Formula	Symmetry	System	Theory	Result	expt.
L12 FePd3	Pm-3m	-	vdW-DF-cx	Fe spin moment 3.31 μ_B; Pd spin moment 0.35 μ_B	ordered moment = 2.73 μB (AuCu3 type, for Fe, literature value, atomic order possibly incomplete), ordered moment = 0.34 μB (Cu3Au type, for Pd)
TaTl3S4	I-43m	using the r2SCAN-rVV10 relaxed structure	G₀W₀@HSE06	calculated band-gap energy 3.77 eV	band gap = 2.6 eV
Sr2V3O18Se5	Pnma	-	LDA	formation energy from the elements -1.94 eV per atom	-
monoclinic GaTe	-	-	rev-vdW-DF2	calculated min. direct gap 0.67 eV	band gap = 1.8 eV (monoclinic, direct)
ZnDyCsTe3	Cmcm	-	RPBE	formation energy from the elements -1.12 eV per atom	-
BaIn2O4	P21/c	-	revPBE+D3	lattice parameter a 10.470 angstrom; b lattice parameter 5.887 angstrom; c-axis length 14.548 angstrom; lattice parameter β 109.82 °	-
Na2Ti3O7	P21/m	-	r²SCAN+D3	volume 11.9 A^3/atom	volume = 12.16 Å³/atom (diffraction)
rutile CrO2	-	-	HSE06	formation energy from the elements -1.89 eV per atom	formation enthalpy = -2.066 eV/atom (298 K)
CuCrO2	R-3m	-	r²SCAN, Reuss's bound, as under hydrostatic pressure	bulk modulus B 158 GPa	bulk modulus = 156 GPa (delafossite, powder, 298 K, 3rd-order Birch-Murnaghan fit, high-pressure XRD)
HfRh	Pm-3m	-	r2SCAN	volume 17.2 A^3/atom	volume = 16.80 Å³/atom (diffraction)
antifluorite Mg2Ge	Fm-3m	-	r²SCANh	TD 475 K	Debye temperature = 492 K (from elastic constants measured by sound velocities at 80-300 K)
C15 Ni2Sc	-	-	r2SCAN	net magnetic moment μ 0.00 μB/atom	-